Simulation summary

HfCl$_{4}$ [P2/c, No. 13] ([001] axis strained uniaxially by -2%) was studied in PBE+D3(BJ), where its longest distance from Hf to its first shell of neighbours equals 2.652 Å and its mean transverse strain equals 0.625 %.
HfTiSi2 [Pmc21] (+1.5% biaxial strain in the (001) plane) was studied in vdW-DF, where its density of states within about 0.4 eV of the Fermi level equals 0.350 states/eV per atom.
TiBiFe₂O₆ [C2/m] was studied in GGA-PBEsol (remark: not the ground state), where its energy of formation equals -1.5 eV per atom.
GaAlAsP [Pm, No. 6] ([010] axis strained uniaxially by -1.5%) was studied in PET-MAD-S 1.6 (machine-learned potential), where its energy relative to the unstrained cell equals 1.694 meV/atom and its uniaxial stress, positive in tension equals -1.736 GPa.
ScNbO$_{4}$ [P-4m2, No. 115] (pressurized to 16 GPa) was studied in GGA-PBE, where its change in volume equals -7.770 %.
CuMnSb [I-4m2, No. 119] (+2.25% biaxial (110) strain at constant perpendicular cell length) was studied in GGA-PBEsol, where its computed band gap equals 0.0 eV. When unstrained CuMnSb (F-43m) is measured, the band gap is 0 eV (a metal, no gap).
beta-ZrSi [Cmcm] (-0.75% biaxial strain in the (010) plane) was studied in LDA, where its volume equals 17 Å³ per atom. Experimentally, unstrained ZrSi (Cmcm) has a volume of 17.49 Å³/atom (diffraction).
elpasolite Cs2LiYCl6 [Fm-3m] was studied in WC, where its lowest optical phonon at the zone centre (negative if imaginary) equals 41.36 cm⁻¹.
AlAs [Pa-3] was studied in GGA-PBEsol, where its elastic constant C44 equals 44.55 GPa, its Poisson's ratio (Hill average) equals 0.251, its Vickers hardness (empirical estimate) equals 6.459 GPa, its longitudinal speed of sound in a polycrystal equals 5.647 km/s, its transverse speed of sound in a polycrystal equals 3.254 km/s and its elastic Debye temperature equals 390.3 K. Experiment gives AlAs (F-43m) a longitudinal speed of sound of 5.7 km/s (approximate, derived from GaAs/AlAs superlattice line frequencies with elastic model, along growth axis, Raman folded acoustic phonons). Experiment gives AlAs (cubic, F-43m) a Debye temperature of 417 K (300 K). Experiment gives AlAs (zincblende, F-43m) a Poisson's ratio of 0.26 and a hardness of 505 kgf/mm².
Within MACE-MPA-0+D3(BJ) (machine-learned potential), K2ZnH2Br2 [P4/mmm] is found to have a lowest optical phonon at the zone centre (negative if imaginary) of -499.6 cm⁻¹.
Li$_{5}$Ag$_{3}$CrO$_{6}$ [P6$_{3}$cm, No. 185] was studied in r²SCAN, where its largest spin moment on one atom equals 1.860 μB.
CoAl$_{2}$ [I4/mmm, No. 139] was studied in LDA, where its energy of formation equals -0.5 eV per atom.